Simulation summary

compound  symmetry  theory  remark  result  experiment
CdIn2S4  Fd-3m  r2SCAN  -  calculated density 4.80 g/cm³; energy relative to competing phases -35 meV/atom; E_coh 3.34 eV per atom  density 5 g/cm³
La2Mn3ZnGe4  P-4m2  r2SCAN  -  elastic shear modulus 55 GPa; elastic modulus 134 GPa  -
CaIn2  Fd-3m, cubic  the RPA on formation and cohesion (on r2SCAN's orbitals)  -  E_coh (RPA) 2.51 eV per atom  -
Cu3MnO4  C2/m, monoclinic  r2SCAN+U  the magnetic order is undecided  site magnetic moment (max.) 2.71 μB; volume magnetization μ_0M 0.00 T; E(lowest non-FM order) − E(FM) -40 meV per magnetic atom  -
TbInSb2  P4/mmm, tetragonal  r2SCAN+rVV10  -  cell volume per atom 29.4 A^3/atom  -
ferroelectric orthorhombic zirconia  -  PBEsol  -  calculated minimum vertical gap between the valence and conduction bands 3.97 eV  ZrO2 (monoclinic, P21/c): smallest direct gap 5.3 eV (electron energy loss spectroscopy)
Be2InSi2N5  P21, monoclinic  r2SCAN  -  cell volume per atom 9.9 A^3/atom  -
HgCd2BeTe4  I-4, tetragonal  r2SCAN+rVV10  -  heat of formation -0.40 eV per atom  -